Simulation summary

Task: estimate the SevenNet-0 (machine-learned potential) result for La2 Na1 Se3 (space group P3̄m1).
Answer: volume 28.6 Å³ per atom

Task: estimate the r2SCAN meta-GGA result for Cr1 F6 Pb1 (space group Fm3̄m) (remark: doubtful: the run may have ended in a false, metastable or unconverged electronic or spin state).
Answer: density of states within about 0.2 eV of the Fermi level 1.010 states/eV per atom and spin polarisation near the Fermi level 100 %

Task: estimate the DFT (PBEsol) result for Ti3MoAl2 (space group P-3m1) (+1.5% uniaxial strain along [0001], other dimensions held) (remark: doubtful: the average over energy may be far from the value at the Fermi level itself, and can even change the other way).
Answer: density of states within about 0.2 eV of the Fermi level 0.463 states/eV per atom

Task: estimate the DFT (PBEsol) result for β-cristobalite SiO₂ (space group I4̄2d) (+2.4% equibiaxial strain in (100)).
Answer: calculated smallest direct gap 5.597 eV
In experiments on unstrained SiO2 (P42/mnm), the optical gap is 8.75 eV (single crystal, 290 K, optical absorption threshold).

Q: What does MACE-MPA-0 (machine-learned potential) give for Ge3 Ir6 Si1 W2 (space group I4mm)?
A: The volume is 14.5 Å³ per atom.

Task: estimate the HSE06 hybrid DFT result for Mo2 Na2 O7 (space group P1̄).
Answer: volume 14.5 Å³ per atom

Task: estimate the PET-OMat-S (machine-learned potential) result for Cu2 Ge1 P1 Sc1 (space group I4mm).
Answer: shear modulus (Hill average) 27.04 GPa, Young's modulus (Hill average) 74.91 GPa, elastic constant C11 170.8 GPa, elastic constant C12 61.80 GPa, elastic constant C13 86.72 GPa and elastic constant C33 169.0 GPa

Q: What does optB88-vdW give for In2Cu2BiSb (space group P-4m2) (at 2 GPa)?
A: The calculated band gap is 0.00 eV.

Q: What does PET-OMat-S (machine-learned potential) give for Al1 Ca1 Ga1 Pd5 (space group I4mm)?
A: The shear modulus (Hill average) is 44.75 GPa, the Young's modulus (Hill average) is 118.2 GPa, the elastic constant C11 is 165.8 GPa, the elastic constant C12 is 76.87 GPa, the elastic constant C13 is 89.47 GPa and the elastic constant C33 is 146.7 GPa.

Task: estimate the MACE-MPA-0 (machine-learned potential) result for Hg3 Mg3 Se5 Te1 (space group C2/m).
Answer: bulk modulus 51 GPa

Q: What does r2SCAN meta-GGA give for C1 Hf1 Si1 V1 (space group R3m)?
A: The net moment is 0.21 μB per atom.

Q: What does r2SCAN meta-GGA give for hexagonal Mg₂Ni (shear strain of +1.5% between the [112̄0] and [11̄00] directions)?
A: The mean distance to the nearest neighbour is 2.615 Å, the shortest distance from Mg to its first shell of neighbours is 2.622 Å and the longest distance from Mg to its first shell of neighbours is 3.375 Å.

Task: estimate the N12 result for tetragonal SrSnO3 (space group I4/mcm) (+3% biaxial strain in the (001) plane).
Answer: volume 13.7 Å³ per atom
Experimentally, unstrained SrSnO3 (Pnma) has a volume of 13.07 Å³/atom (diffraction).

Q: What does rev-vdW-DF2 give for Zr2SnS6 (space group P-3m1)?
A: The energy of formation is -1.31 eV per atom.

Q: What does PET-OMat-S (machine-learned potential) give for BeHg3S4 (space group I-42m)?
A: The energy of formation is -0.33 eV per atom.

Q: What does MACE-MPA-0 (machine-learned potential) give for Sc8Te3Se9 (space group C2) (+1.5% biaxial strain in the (010) plane)?
A: The energy relative to the unstrained cell is 2.946 meV/atom and the mean in-plane stress, positive in tension is 1.183 GPa.